DFT results

At the SevenNet-0 (machine-learned potential) level, the (110) BiSO3F surface (P21/m, no. 11) (7.6 Å thick layer) shows a surface energy per unit area of 0.3 J/m2.

In the lab, CoPt (P4/mmm) shows a volume of 13.34 Å³/atom (diffraction). At the EAM (force field) level, CoPt (P-1, no. 2) shows a mean atomic volume of 13 Å³ per atom.